Calculated properties

r²SCAN+D3(BJ) run on WSCl4 (tungsten thiotetrachloride) (P-1) finished: cell volume per atom = 25.9 Å³ per atom; vs lab value: volume 26.27 Å³/atom (diffraction)